Calculated properties

Formula, Space group, System, Theory, Remark, Result, expt.
AgCu2Al, P-3m1, -, WC, -, electronic density of states near the Fermi level (within about 0.2 eV) 0.273 states/eV per atom; average electron speed at the Fermi level 8.021 10⁵ m/s, -
tetragonal Pt₂CuAg, P4/mmm, -, EAM (force field), -, wavenumber of the lowest-lying optical phonon at the Brillouin zone centre (negative if imaginary) 110.1 1/cm, -
tetragonal Hg₃STe₂, I4̄m2, -, PET-OMAD-S (machine-learned potential), -, wavenumber of the lowest-lying optical phonon at the Brillouin zone centre (negative if imaginary) 10.24 1/cm, -
trigonal MgZnSe₂, P3m1, under biaxial strain of -1.5% in the (0001) plane, GW (G₀W₀@PBE), -, computed bandgap 2.95 eV, -
rock-salt TaC, Fm-3m, +1% biaxial strain in the (001) plane, r2SCAN, without LO-TO splitting, highest-frequency Γ mode without LO–TO splitting 550 1/cm, -
L10 AuCu, P4/mmm, +1.5% biaxial strain in the (001) plane, PBEsol, -, cell length a 2.883 Å; lattice parameter c 3.434 Å; density 15.15 g/cm3; average nearest-neighbor distance 2.666 Å; d_min(Au–first shell) 2.666 Å; maximum first-shell bond length around gold 2.883 Å, "unstrained AuCu (tetra-auricupride, P4/mmm): density = 15.03 g/cm³; unstrained AuCu (P4/mmm): a = 2.8, c = 3.67 Å (X-ray diffraction)"
tetragonal GaAlSb₂, P4̄m2, "+2.25% (001) biaxial strain, out-of-plane dimension fixed", LDA, -, strain energy 10.82 meV/atom; mean in-plane normal stress in the tension-positive convention 2.606 GPa, -
zinc-blende AlP, F-43m, -0.5% biaxial strain in the (001) plane, revPBE+D3, -, mean atomic volume 20.3 Å^3/atom, -